Calculated properties

Mn-Fe-Pd compound MnFePd2 [P4/mmm] / GGA-PBE (remark: not the ground state) / density of states within about 0.2 eV of the Fermi level 1.071 states/eV per atom / mean Fermi velocity 3.024 10⁵ m/s / largest spin moment on one atom 3.753 μB
lithium silver oxide (LiAgO) [F-43m] / LDA (remark: without LO-TO splitting) / highest zone-center phonon frequency 263 cm-1
AgAu2N [P4/mmm] / PW91 / volume 20.1 Å³/atom
manganese iron fluoride (MnFeF4) [Cmmm] / r²SCAN / calculated band gap 1.01 eV
W2VN3 [Immm], on the lattice of Nb2VN3 / GGA-PBEsol / mean distance to the nearest neighbour 2.098 Å / mean distance from the W site to its 6 nearest neighbours 2.188 Å
CuPt-ordered InSb0.5As0.5 / PET-OMat-S (machine-learned potential) / volume 33.1 Å³/atom
calcium manganese selenide (CaMnSe3) [I4/m], -0.75% biaxial strain in the (110) plane / GGA-PBE (remark: not the ground state; doubtful: the cell's symmetry or starting geometry may have kept it from a lower structure) / mean distance to the nearest neighbour 2.614 Å / shortest distance from Mn to its first shell of neighbours 2.393 Å / longest distance from Mn to its first shell of neighbours 2.411 Å
WTe2, sheet, +1.6% uniaxial strain in its plane, at right angles to a shortest lattice vector / HSE06@PBE / electron affinity 3.22 eV
211 MAX phase AlV2C, +2% uniaxial strain along [0001] / r²SCAN / lattice constant a 2.873 Å / lattice constant c 13.38 Å / density 4.893 g/cm³ / mean distance to the nearest neighbour 2.199 Å / shortest distance from V to its first shell of neighbours 2.012 Å / longest distance from V to its first shell of neighbours 2.012 Å; vs lab value: unstrained AlV2C (P63/mmc): a = 2.914, c = 13.141 Å (polycrystal, powder X-ray diffraction), density 4.81 g/cm³ (polycrystal)
TiZrLaNaO6 [P2/m] / GGA-PBE / lattice constant a 5.508 Å / lattice constant b 4.083 Å / lattice constant c 5.724 Å / density 5.121 g/cm³ / mean distance to the nearest neighbour 2.108 Å / β of the conventional cell 90.36 °
NbMoN2 [P-3m1], -3% uniaxial strain along [0001] / r²SCAN / mean transverse strain 0.845 %
AgIn3 [I4/mmm], +1% biaxial strain in the (001) plane / MACE-MPA-0 (machine-learned potential) / volume 24.5 Å³/atom
Li-Ag compound LiAg2 [P-62m], -1.2% uniaxial strain along [1-100] / RPBE / energy relative to the unstrained cell 0.590 meV/atom / uniaxial stress, positive in tension -0.784 GPa
T′-CuLa2O4 [I4/mmm] / GGA-PBEsol / volume 14.0 Å³/atom; vs lab value: CuLa2O4 (Cmce): volume 13.58 Å³/atom (diffraction)
potassium cadmium antimonide (KCdSb) [P6_3mc] / GGA-PBEsol / formation energy -0.28 eV/atom
MgBa2B6O12 [R-3], at 3 GPa / GGA-PBE / volume 11.4 Å³/atom; vs lab value: MgBa2B6O12 (R-3) at ambient pressure: volume 11.57 Å³/atom (293 K, diffraction)
scandium nitride (ScN) [P-6m2] / LAK / volume 12.0 Å³/atom; vs lab value: ScN (Fm-3m): volume 10.94 Å³/atom (diffraction)
GeC, free-standing 2D crystal, -0.8% uniaxial strain along a shortest lattice vector / MS2 / energy relative to the unstrained cell 1.352 meV/atom / uniaxial stress, positive in tension -1.210 N/m
MnNaSbO4 [P4_322] / PBE+U / formation energy -2.00 eV/atom
indium vanadium oxide (InVO4) [Cmmm] / GGA-PBE / volume 11.6 Å³/atom; vs lab value: InVO4 (Cmcm): volume 13.53 Å³/atom (diffraction)
Co-Au-In compound CoAuIn4 [R-3m], +2.4% biaxial strain in the (10-10) plane / GGA-PBE / lattice constant a 4.488 Å / lattice constant c 23.05 Å / density 8.663 g/cm³ / mean distance to the nearest neighbour 2.697 Å / shortest distance from In to its first shell of neighbours 2.649 Å / longest distance from In to its first shell of neighbours 3.231 Å
YLuSi2O7 [C2/m], -1.5% biaxial strain in the (100) plane, other dimensions held / GGA-PBEsol / hole mass (harmonic mean over directions) 2.880 m_e / energy relative to the unstrained cell 6.891 meV/atom / mean in-plane stress, positive in tension -5.456 GPa
ZnMgGeO4 [Imma], -2% uniaxial strain along [100] / rigid-ion Morse (force field) / volume 10.2 Å³/atom
ZrNiAuIn [P4mm] / GGA-PBE / formation energy -0.34 eV/atom